Task: estimate the rev-vdW-DF2 result for PbBr2 [P63mc].
Answer: calculated direct band gap 2.419 eV
As measured, PbBr2 (Pnma) has a band gap of 4.23 eV (from exciton spectrum).

Q: What does PET-MAD-S 1.6+D3(BJ) (machine-learned potential) give for Al3Ga3WO12 [R3]?
A: The volume is 9 Å^3/atom.

Q: What does rVV10 give for MgGe2SiO5 [P3m1]?
A: The volume is 13 Å^3/atom.

Q: What does PBE give for 4H-germanium [#194] (biaxially strained by -1.5% in the (0001) plane)?
A: The calculated electronic band gap is 0.0 eV.

Q: What does PBEsol give for Cd4CuSb3 [#187] (under 1 GPa pressure)?
A: The calculated electronic band gap is 0.0 eV.

Q: What does HSE06 give for Se (elemental selenium) [#152]?
A: The calculated electronic band gap is 1.0 eV.
When it is measured, the band gap is 1.74 eV (hexagonal, 300 K).

Task: estimate the SevenNet-l3i5+D3(BJ) (machine-learned potential) result for Be3Cd3SSe5 [#156].
Answer: C44 5.39 GPa, isotropic Poisson ratio (VRH) 0.397, polycrystalline longitudinal sound velocity 3.869 km s⁻¹, aggregate shear-wave velocity VS 1.601 km s⁻¹ and Debye temperature from elastic constants 193.2 K

Q: What does PET-MAD-S 1.6 (machine-learned potential) give for MoPTi [#31] (biaxially strained by -1.2% in the (001) plane)?
A: The E_strain is 4.671 meV/atom and the direction-averaged in-plane stress σip (positive for tension) is -4.433 GPa.

Task: estimate the HSE06 result for a 2D sheet of SSeW.
Answer: ionization potential 5.7 eV

Q: What does PET-MAD-S 1.6 (machine-learned potential) give for Rb2Te (dirubidium telluride) [#194] (under 3 GPa pressure)?
A: The volume is 36 Å^3/atom.

Task: estimate the PBE result for CsNaF2 [R-3m].
Answer: lowest zone-center optical phonon frequency (negative if imaginary) 67.05 cm-1

Q: What does r²SCAN give for Be2S4SeZn3 [#160] (uniaxially strained by +2.4% along [11-20])?
A: The calculated electronic band gap is 3.2 eV.

Task: estimate the PBEsol result for FeNbO6Sn2 [#123] (under 3 GPa pressure).
Answer: a-axis lattice constant 3.913 Å, c-axis length 7.725 Å, mass density 6.770 g cm⁻³, mean distance to the closest neighbouring atom 2.057 Å, smallest first-neighbour distance of iron 1.892 Å and maximum first-shell Fe–neighbour separation r_max 1.956 Å

Task: estimate the SevenNet-0 (machine-learned potential) result for AlNTi2 [#194] (biaxially strained by -1% in the (10-10) plane).
Answer: E_strain 1.855 meV/atom and direction-averaged in-plane stress σip (positive for tension) -2.263 GPa

Task: estimate the PET-OMat-S (machine-learned potential) result for a 2D sheet of MoSeTe (uniaxial strain εyy = -0.75%, y in-plane and ⊥ shortest lattice vector).
Answer: E_strain 0.432 meV/atom and uniaxial stress (tension positive) -0.576 N/m

Task: estimate the rev-vdW-DF2 result for N2OSiTi [#9] (remark: doubtful).
Answer: hole effective mass (harmonic mean over directions) 2.179 mₑ

Q: What does PBEsol give for Pb3S3Se2Zn2 [#8]?
A: The electron band mass is 0.41 mₑ.

Q: What does rSCAN give for rock salt lanthanum monosulphide?
A: The volume is 25 Å^3/atom.
In the lab, LaS (Fm-3m) shows a volume of 24.24 Å³/atom (diffraction).

Task: estimate the MACE-MPA-0 (machine-learned potential) result for PtNiSi [P3m1].
Answer: Voigt–Reuss–Hill shear modulus 45.39 GPa, Hill Young's modulus EH 124.8 GPa, C11 266.8 GPa, C12 166.1 GPa, C13 134.7 GPa and C33 166.1 GPa

Q: What does SCAN give for PrVO3 [Pm-3m]?
A: The maximum atom-resolved spin moment is 2.170 μ_B.
In the lab, PrVO3 (P21/c) shows an ordered moment of 1.62 μB (single crystal, for Pr, 10 K, single-crystal neutron diffraction).

Task: estimate the WC result for Sc2AlN3 [Immm].
Answer: hole effective mass (harmonic mean over directions) 0.394 mₑ

Q: What does HSE06 give for a 2D sheet of C (carbon) (uniaxial strain εyy = +2%, y in-plane and ⊥ shortest lattice vector) (remark: doubtful)?
A: The work function is 4.3 eV.

Q: What does HSE06@PBE give for Br2K2Na2O [#139]?
A: The calculated direct band gap is 2.700 eV.

Task: estimate the PBEsol result for TaMnFe [Amm2] (-3% uniaxial strain along [100], other dimensions held).
Answer: net spin moment 0.0 μ_B/atom

Task: estimate the AM05 result for cubic CsGeBr3 [Pm-3m].
Answer: bulk modulus B0 24 GPa

Task: estimate the r2SCAN+SOC result for AuInLiSn [#216].
Answer: near-Fermi-level density of states (DOS, window half-width ≈ 0.2 eV) 0.420 states/eV per atom

Q: What does PBEsol give for rock-salt CdTe [Fm-3m]?
A: The near-Fermi-level density of states (DOS, window half-width ≈ 0.2 eV) is 0.434 states/eV per atom and the average vF is 5.923 10⁵ m/s.

Q: What does r2SCAN+rVV10 give for cubic germanium(II) sulfide [#225]?
A: The energy difference ΔE with respect to the Pnma phase is 101.3 meV/atom.

Q: What does MACE-MPA-0 (machine-learned potential) give for In5AlP6 [P-4m2]?
A: The bulk modulus B0 is 73 GPa.

Task: estimate the LDA result for AsGa3Sb2 [#119] (biaxially strained by +4.5% in the (001) plane).
Answer: E_strain 27.38 meV/atom and direction-averaged in-plane stress σip (positive for tension) 3.660 GPa

Task: estimate the PBEsol result for Co2NiSi2Ti [#26].
Answer: E_form -0.6 eV per atom

Task: estimate the PBEsol result for GeSi2Sn [#156] (biaxially strained by -3% in the (0001) plane).
Answer: near-Fermi-level density of states (DOS, window half-width ≈ 0.2 eV) 0.283 states/eV per atom, E_strain 17.13 meV/atom and direction-averaged in-plane stress σip (positive for tension) -3.699 GPa